Calculated properties

formula, space group, theory, formation energy from the elements [eV atom⁻¹], experiment
orthorhombic InGaSb₂P₄, "Amm2, #38", PET-OMat-S (machine-learned potential), 0.05, -
Cs3SeO4H, P-43m, r2SCAN+D4, -1.27, -
TiNi5P, P4/mmm, HSE06, -0.48, -
tetragonal IrRh, "I4₁/amd, #141", PET-OMat-S (machine-learned potential), -0.03, -
hexagonal C40 TiSi₂, -, RPA@r2SCAN, -0.45, TiSi2 (Fddd): formation enthalpy = -171 kJ/mol (solute-solvent drop calorimetry)
tetragonal Ru₂SiP, "P4/mmm, #123", rev-vdW-DF2, -0.38, -
cubic LiNbOsSi, "F4̄3m, #216", mBEEF, -0.52, -
tetragonal ScPd₂Cu, "P4/mmm, #123", r²SCAN, -0.72, -
triclinic MgZn₃Ge₄As₈, "P1, #1", PET-OMat-S (machine-learned potential), -0.17, -
triclinic BaB₂ZrS₃O₃, "P1, #1", HSE06, -2.12, -
monoclinic Ca₃Ga₂P₄, "C2/c, #15", HSE06, -0.99, -
monoclinic In₃Al₃GaSbAs₆, "Cm, #8", r²SCAN, -0.44, -